Computed values

formula; space group; case; theory; remark; result; experimental value
BaTl₂(101̄0) slab; P6₃/mmc; 18.2 Å thick film; PBEsol; -; "average nearest-neighbor distance ⟨d_NN⟩ 3.259 angstrom; height difference between the highest and lowest nuclei in the film 16.95 angstrom; shortest interatomic distance d_min 3.090 angstrom"; -
GeBiSb₃Se₇; P3m1; neutral v_{Se} center (site 5 of 7), simulation box of 36 atoms; r²SCAN+rVV10; -; "average outward displacement of the defect's nearest neighbors -0.099 angstrom; largest host-atom relaxation distance 0.403 angstrom"; -
Ga4AlAs4Sb; Cm; (010) surface, 8.2 Å film; PBEsol; -; "average nearest-neighbor distance ⟨d_NN⟩ 2.457 angstrom; height difference between the highest and lowest nuclei in the film 7.072 angstrom; shortest interatomic distance d_min 2.425 angstrom"; -
alpha-quartz germania; P3₁21; neutral v_{Ge} center, Ge-rich case, periodic cell with 27 atoms; PBEsol; -; ΔE_f 12.07 eV; -
Ba₂CaB₂O₆(100) slab; C2/m; 12.6 Å thick film; PBEsol; -; "average nearest-neighbor distance ⟨d_NN⟩ 1.715 angstrom; height difference between the highest and lowest nuclei in the film 12.18 angstrom; shortest interatomic distance d_min 1.353 angstrom"; -
HfZrO4; P21; (100) surface, 10.1 Å film; PBEsol; -; conduction band minimum below the vacuum level 3.72 eV; -
Ca₄MgPb₃Ge₄; P4̄3m; -; PBE; -; calculated band gap 0.00 eV; -
MgHgSeTe(112̄0) slab; P3m1; 4.4 Å thick film; HSEsol; -; calculated E_g^dir 2.868 eV; -
WMoTe₃S; P3m1; -; rVV10; -; cell volume per atom 24.3 A^3/atom; -
Al₃P₂As; P3m1; Ti_{Al} center (next to 4 P), 1 in every 12 substituted; HSE06; -; "calculated widest DOS gap near the Fermi level E_F 0.984 eV; calculated energy separation between the highest filled and lowest empty states 0.000 eV; M_tot per cell 1 Bohr magnetons; largest local spin magnetic moment μ_spin 0.813 Bohr magnetons"; -
Ag₃Au; P3̄m1; -; LDA; -; heat of formation -0.02 eV atom⁻¹; -
Sc₄InN₅(100) slab; C2/m; 4.6 Å thick film; r2SCAN; -; workfunction 3.73 eV; -
cubic Laves phase ZrNi₂; -; Sc_{Zr} center, Sc doping level: 12.5%; PBEsol; -; "cell length a 6.863 angstrom; average distance from the dopant site to its 16 nearest neighbors 2.874 angstrom; relative variation of the volume per atom -0.345 %"; -
NbMo₃O₈; -; freestanding sheet; PBEsol; doubtful: the cell and its end members may not have kept one structure; mixing energy relative to isostructural MoO₂ and NbO₂ sheets -14.15 meV/atom; -
V₂MnFe(110) slab; P4/mmm; 8.0 Å thick film; LDA; -; "N(E) within ~0.2 eV of E_F 0.951 states/eV per atom; largest local spin magnetic moment μ_spin 0.001 Bohr magnetons"; -
YPtBi; F-43m; neutral Pt-on-Bi antisite, 24-atom cell; WC; -; calculated energy separation between the highest filled and lowest empty states 0.000 eV; -
Zn₆SeTe₅; C2; -; SevenNet-0+D3(BJ) (machine-learned potential); without LO-TO splitting; top zone-centre optical mode 189 cm⁻¹; -
ScInAl₂O₆; R3; -; MACE-MPA-0 (machine-learned potential); -; "elastic tensor component C44 84.19 GPa; maximum phonon frequency at Γ (simulation cell) 662.6 cm⁻¹; Poisson's ratio ν_H in the Hill approximation 0.293; polycrystalline longitudinal elastic wave velocity v_l 8.006 km/s; polycrystalline transverse sound velocity 4.333 km/s; Debye characteristic temperature from elastic data 655.5 K"; -
HfSnSe₄; C2/m; freestanding sheet, 2L; PBE+D3(BJ); -; ionization potential 5.73 eV; -
LiBeAs(100) slab; P4/nmm; 3.7 Å thick film; SCAN; -; conduction band minimum below the vacuum level 2.28 eV; -
vacancy-ordered double perovskite rubidium hexachloroplatinate(IV); -; -; PBE0@PBE; -; "calculated widest DOS gap near the Fermi level E_F 4.024 eV; calculated energy separation between the highest filled and lowest empty states 4.024 eV"; -
BiSb₃Te₆; -; freestanding sheet; HSE06@PBE; -; ionization potential 5.16 eV; -
WSSe; Pm; neutral v_{Se} center (site 3 of 4), simulation box of 24 atoms; PBE0@PBE; -; "calculated widest DOS gap near the Fermi level E_F 1.756 eV; calculated energy separation between the highest filled and lowest empty states 1.756 eV"; WSSe (P3m1): optical gap 1.84 eV (film, 1 layer, photoluminescence band centre)
GaAl₃As₄; P2/m; neutral Al_{Ga} center, pure-element reservoirs, 32-atom supercell; PET-MAD-S 1.6 (machine-learned potential); -; ΔE_f -0.65 eV; -